Compound; Space group; System; Method; Remark; Result; expt.
SrGaGeH; P3m1; -; PET-OMat-S (machine-learned potential); -; energy of formation -0.48 eV per atom; -
NbWS3Te; P3m1; -; DFT (LDA); doubtful: it includes the strain energy of another functional's geometry; energy of formation -0.87 eV per atom; -
TeMoO₆; -; nanosheet; hybrid DFT (HSE06); doubtful: this k-mesh is coarse for a metal; work function 9.11 eV; -
rhombohedral Ta₂NbW₂C₅ (tantalum niobium tungsten carbide); #166; -; RPBE; -; density of states within about 0.2 eV of the Fermi level 0.323 states/eV per atom; -
orthorhombic AlTaO₄ (aluminum tantalum oxide); #30; -; hybrid DFT (HSE06); -; calculated band gap 5.22 eV; -
AlCu; P-1; -; DFT (PBE); -; volume 14.2 Å³ per atom; AlCu (C2/m): volume = 14.03 Å³/atom (diffraction)
orthorhombic Ba₂SrTi₃O₉ (barium strontium titanium oxide); #65; +2.4% uniaxial deformation along [100]; rigid-ion Morse (force field); -; volume 12.7 Å³ per atom; -
monoclinic NaPSe₂; #12; -; DFT (r2SCAN); -; mean distance from the Na site to its 6 nearest neighbours 3.008 Å; -
TiRh; P-6m2; -; LAK; doubtful: it relaxed to a cell whose proportions differ from the given one's by over 8%; volume 16.0 Å³ per atom; TiRh (P4/mmm): volume = 14.95 Å³/atom (diffraction)
VFeSb; F-43m; -; DFT (PBE); -; bulk modulus 160 GPa; -
rhombohedral Cs₂NaCoF₆ (cesium sodium cobalt fluoride); #166; (0001)-plane biaxial strain: -0.5%; SevenNet-l3i5 (machine-learned potential); -; volume 17.2 Å³ per atom; -
orthorhombic GeSiO₄; #31; +4.5% shear, axes [001] and [100]; rigid-ion Morse (force field); -; "energy relative to the unstrained cell 7.712 meV/atom; shear stress 6.235 GPa"; -